Computed values

In<sub>4</sub>GaAl<sub>3</sub>N<sub>8</sub> (space group Pm) by N12-SX => computed widest gap near the Fermi level 2.242 eV, computed gap between filled and empty levels 2.242 eV
Ca<sub>2</sub>Ir<sub>2</sub>Ni (space group Immm), (100) slab, 10.8 Å film by LDA => computed band gap 0.00 eV
Ba<sub>2</sub>GaSnAs (space group P2<sub>1</sub>/m), (100) slab, 15.0 Å film by LDA (remark: doubtful: it includes the strain energy of another functional's geometry) => surface energy 0.42 J/m2
Cu<sub>2</sub>Ge (space group P4/nmm), neutral Cu-on-Ge antisite defect (Cu<sub>Ge</sub>), 24-atom cell, Cu-rich by r2SCAN+D3(BJ)-ATM => formation energy 0.86 eV
YPdBi<sub>2</sub> (space group P4/nmm) by BLYP => density of states within about 0.2 eV of the Fermi level 0.565 states/eV per atom
Pd7SnGe2 (space group I4/mmm), (100) surface, 4.0 Å film by r²SCAN => computed band gap 0.00 eV
BiIn<sub>2</sub>SbTe<sub>6</sub> (space group Pm) by rVV10 => density of states within about 0.2 eV of the Fermi level 0.141 states/eV per atom
Nb<sub>3</sub>WVC<sub>5</sub> (space group R3m), neutral vacant C site (Va<sub>C</sub>) (site 5 of 5), 40-atom cell by PBEsol => density of states within about 0.4 eV of the Fermi level 0.447 states/eV per atom
Zn2SeTe (space group I-42d) by PBEsol => hole mass (harmonic mean over directions) 0.220 m_e, shear modulus (Hill average) 26.16 GPa, Young's modulus (Hill average) 68.14 GPa, elastic constant C11 79.64 GPa, elastic constant C12 46.23 GPa, elastic constant C13 46.51 GPa
In<sub>3</sub>GaTe<sub>3</sub>S (space group Cm) by HSE06+D3(BJ) => computed band gap 0.60 eV
CsClF<sub>6</sub> (space group R-3m), (11-20) slab, 11.4 Å film by HSE06 => computed band gap 4.18 eV
WSSe (space group Pnma), neutral vacant S site (Vac<sub>S</sub>), 24-atom cell, from the pure elements by rVV10 => formation energy 3.39 eV
In<sub>5</sub>GaSe<sub>4</sub>S<sub>2</sub> (space group P3m1), neutral Ga interstitial (Ga<sub>i</sub>), 36-atom cell by r2SCAN+D3(BJ) => largest shift of a host atom 0.319 Å
Ta2RuNiSi2 (space group R3m), (11-20) surface, 4.1 Å film by HISS => computed band gap 0.35 eV
Cd<sub>3</sub>Hg<sub>2</sub>Te<sub>5</sub> (space group Cm), As dopant on a Te site (As<sub>Te</sub>) (next to 4 Cd), 1 in 15 by HSE06 (remark: doubtful: the run may have ended in a false, metastable or unconverged electronic or spin state) => computed widest gap near the Fermi level 0.717 eV
YSc<sub>4</sub>N<sub>5</sub> (space group R-3m), C dopant on a N site (C<sub>N</sub>) (site 1 of 3), 1 in 15 by LDA (remark: doubtful: the moment doesn't fit the electron count, so bands are partly filled on this k-mesh) => net spin moment of the cell 0.686 μB, largest spin moment on one atom 0.344 μB
Hf3NbPt4Ge4 (space group Pm) by MACE-MPA-0 (machine-learned potential) => shear modulus (Hill average) 72.48 GPa, Young's modulus (Hill average) 193.3 GPa, highest zone-centre vibration of the computed cell 230.2 cm⁻¹, energy of mixing from HfPtGe and NbPtGe in the Pnma structure -0.715 meV/atom, Poisson's ratio (Hill average) 0.333, longitudinal speed of sound in a polycrystal 4.546 km/s
MgSc3In2 (space group P4/mmm), (110) surface, 7.5 Å film by LDA (remark: doubtful: it includes the strain energy of another functional's geometry) => surface energy 1.27 J/m2
LaCN2Cl (space group P21/m) by AM05 => volume 15.8 Å³/atom [experimental value: volume = 15.92 Å³/atom (diffraction)]
La<sub>3</sub>Zn<sub>2</sub>Al, (110) thin film, about 13 Å thick, with In for the outermost Al by optB88-vdW => computed band gap 0.00 eV
HfTi<sub>2</sub>MoN<sub>4</sub> (space group P-3m1) by r²SCAN => lattice constant a 2.979 Å, lattice constant c 10.84 Å, density 8.495 g/cm³, mean distance to the nearest neighbour 2.165 Å, shortest distance between two atoms 2.132 Å
VW2GeSi5 (space group Fmm2) by PBEsol => lowest optical phonon at the zone centre (negative if imaginary) 128.9 cm⁻¹
AgGaS2 (space group Pna21) by r2SCAN+D3(BJ)-ATM => computed smallest direct gap 1.748 eV [experimental value: AgGaS2 (Pna21): band gap = 2.81 eV (nanostructure, UV-vis absorption edge)]
CeAgPb (space group P6<sub>3</sub>mc) by HSE06 => magnetic moment 0.34 μB/atom
ScPtAu (space group I4mm) by PET-OMat-S (machine-learned potential) => formation energy -0.93 eV/atom
CaH<sub>4</sub>SeO<sub>6</sub> (space group C2/c), neutral vacant O site (Vac<sub>O</sub>) (next to 2 H), 24-atom cell, from the pure elements by r²SCAN => formation energy 3.55 eV
Sn<sub>2</sub>SSe<sub>3</sub> (space group P2/m), nanosheet, 2 layers by vdW-DF-C09 => ionization potential 6.22 eV
Sn2Si2CGe3 (space group Cmm2) by PBEsol => density of states within about 0.4 eV of the Fermi level 0.061 states/eV per atom
Mg<sub>2</sub>C<sub>3</sub> (space group C2/m), (010) slab, 14.0 Å film by LDA (remark: doubtful: it includes the strain energy of another functional's geometry) => surface energy 0.90 J/m2
LiScPdSn (space group F-43m), (110) slab, 9.1 Å film by r²SCAN => surface energy 1.17 J/m2
Na<sub>2</sub>Nb<sub>2</sub>Se<sub>3</sub>S (space group P3m1), (11-20) slab, 8.7 Å film by HISS => computed smallest direct gap 1.402 eV
HfWTi<sub>2</sub>O<sub>8</sub> (space group Cmmm) by PBEsol+U => density of states within about 0.4 eV of the Fermi level 0.469 states/eV per atom